DFT results

With revPBE+D3(BJ), we obtain for ordered InP0.5As0.5 (R3m) (remark: doubtful: it includes the strain energy of another functional's geometry) a formation enthalpy of -0.12 eV per atom.
Calculations on ilmenite-type MnGeO3 (at 20 GPa) with DFT (PBEsol) (remark: doubtful) yield a hole conductivity effective mass (directional harmonic mean) of 2.530 m0.
With DFT (PBEsol), we obtain for YSc2AlN4 (yttrium scandium aluminum nitride) (Cmme) (remark: doubtful: the gap is so narrow that the bands may be inverted) a conduction-band effective mass of 0.20 m0.
Calculations on ordered Li2Si0.5Ge0.5O3 (Cm) (-1.2% uniaxial strain along [001]) with vdW-DF2 yield a conduction-band effective mass of 0.64 m0.
With TPSS, we obtain for CeTi (R-3m) (on the lattice of CeHf) an electronic density of states near the Fermi level (within about 0.2 eV) of 2.901 states/eV per atom and a ⟨v_F⟩ of 1.964 10⁵ m/s.
With r2SCAN meta-GGA, we obtain for VSO3F (P21/c) a largest single-site spin moment (m_max) of 1.880 μB.
With PW91, we obtain for HfSiO4 (C2/m) (remark: doubtful: it includes the strain energy of another functional's geometry) a formation enthalpy of -2.98 eV per atom. Measurements on HfSiO4 (I41/amd) find a formation enthalpy of -2050 kJ/mol, or -3.542 eV/atom (powder, 298 K, drop solution calorimetry).
Calculations on Mg3Al2N4 (magnesium aluminum nitride) (C2/c) with r2SCAN meta-GGA yield a calculated direct band gap of 3.471 eV.
Calculations on ordered MnSe0.5Te0.5 (P-6m2) with AM05 yield a calculated E_gap of 0.00 eV. Measurements on MnSe0.5Te0.5 (alloy, P63mc) find a band gap of 2.7 eV (film, UV-visible optical transmission).
Calculations on ordered AlTa0.5Nb0.5O4 (Cm) (-0.75% biaxial strain in the (001) plane) with DFT (PBE) yield a hole conductivity effective mass (directional harmonic mean) of 2.886 m0, a strain energy E_s of 1.799 meV/atom and a half-trace of the in-plane stress tensor (compression negative) of -2.854 GPa.
With MACE-MPA-0+D3(BJ) (machine-learned potential), we obtain for KCuO (potassium copper oxide) (I4/mmm) an average volume per atom of 19.5 Å³ per atom. In experiments on it, the volume is 19.82 Å³/atom (diffraction).
With DFT (PBEsol), we obtain for Mn2STe (Pm) an average volume per atom of 21.8 Å³ per atom.